Computed values

Q: What does rigid-ion Morse (force field) give for Ti2SnGeO8 (P-1, #2) (remark: doubtful: the cell and its end members may not have kept one structure)?
A: The energy of mixing from Sn3GeO8 and Ti3GeO8 in the C2/m structure is 2.060 meV/atom.

Q: What does r2SCAN give for LaIrNiAs2(100) (P4/nmm, #129) (thickness t = 6.5 Å)?
A: The density of states within about 0.2 eV of the Fermi level is 0.636 states/eV per atom.

Q: What does PET-OMat-S (machine-learned potential) give for Cd5S4Se(11-20) (R3m, #160) (thickness t = 8.5 Å)?
A: The surface energy is 0.32 J/m2.

Task: estimate the PBE result for InGaAlN3(11-20) (P3m1, #156) (thickness t = 9.9 Å).
Answer: surface energy 1.37 J/m2

Task: estimate the PBEsol result for Li4SrCaNb4O14 (Amm2, #38).
Answer: density 4.510 g/cm³, mean distance to the nearest neighbour 1.979 Å, lattice constant a 5.544 Å, lattice constant b 17.99 Å, lattice constant c 5.546 Å and mean distance from Sr to its 12 nearest neighbours 2.743 Å

Task: estimate the PBEsol result for PbSn4Se5(110) (I4/mmm, #139) (thickness t = 9.0 Å) (remark: doubtful).
Answer: surface energy 0.24 J/m2

Task: estimate the r2SCAN+rVV10 result for a nanosheet of NbWSe4 (Pmmn, #59) (2 monolayers).
Answer: work function 5.60 eV

Q: What does PBE give for a S_W^{0} center in WMoSe2S2 (P-6m2, #187) (24-atom cell, chemical potentials of the pure elements) (remark: doubtful: it includes the strain energy of another functional's geometry)?
A: The formation energy is 5.39 eV.

Task: estimate the r2SCAN result for a C_i^{0} center in tetragonal ZrAl3 (supercell size: 40 atoms, chemical potential limit: Al-rich).
Answer: formation energy 1.40 eV

Task: estimate the PBEsol result for beta-GaAlO3(100) (thickness t = 5.8 Å).
Answer: ionization potential 6.87 eV

Q: What does vdW-DF2 give for a (111) film of Mo (about 8 Å thick)?
A: The work function is 3.85 eV.

Q: What does PBEsol give for Ag(10-11) (R-3m, #166) (thickness t = 12.3 Å)?
A: The surface energy is 1.03 J/m2.
As measured, Ag (Fm-3m) has a mean surface energy of 1.14 J/m² (crystal-vapor).

Q: What does BLYP give for GeSi2(001) (C2/c, #15) (H-passivated thin film, t = 16.2 Å)?
A: The ionization potential is 4.29 eV.

Task: estimate the PBEsol result for a Te_Sb center in Na9Sb2P (C2/m, #12) (on 1 of 4 sublattice sites).
Answer: lattice constant a 9.033 Å, lattice constant b 15.63 Å, lattice constant c 5.164 Å, mean distance from the doped site to its 14 nearest neighbours 3.492 Å and change in volume per atom 2.037 %

Task: estimate the revPBE result for MgCdZn2S4 (P3m1, #156).
Answer: electron effective mass 0.19 m_e

Q: What does LDA give for vacancy-ordered double perovskite Cs2SnCl6?
A: The volume is 26.8 Å³/atom.
Experiment gives it a volume of 30.97 Å³/atom (diffraction).

Q: What does PET-OMat-S (machine-learned potential) give for NbMoN2 (P-6m2, #187)?
A: The bulk modulus is 318 GPa.

Q: What does PBEsol give for SrPb2BaHF7 (Amm2, #38)?
A: The electron effective mass is 0.63 m_e.

Q: What does PBE+D3(BJ) give for a sheet of InBr3 (C2/m) (2 layers)?
A: The electron effective mass is 0.48 m_e.

Q: What does PBE+D3 give for GeSiO4 (Pmmm, #47)?
A: The shear modulus (Hill average) is 153.9 GPa and the Young's modulus (Hill average) is 378.5 GPa.

Task: estimate the PBE result for α-GeTe(11-20) (R3m, #160) (thickness t = 8.4 Å).
Answer: ionization potential 4.75 eV

Q: What does r2SCAN give for a Li_i^{0} center in GeSb2SeTe3 (R3m, #160) (28-atom cell, chemical potentials of the pure elements) (remark: doubtful: it includes the strain energy of another functional's geometry)?
A: The formation energy is -0.77 eV.

Task: estimate the PBE result for Al5GaN6 (P31m).
Answer: static dielectric constant 9.0

Task: estimate the r2SCAN result for a Ga_Ge center in GeSi9 (R3m, #160) (on 1 of 4 sublattice sites).
Answer: substitution energy 0.59 eV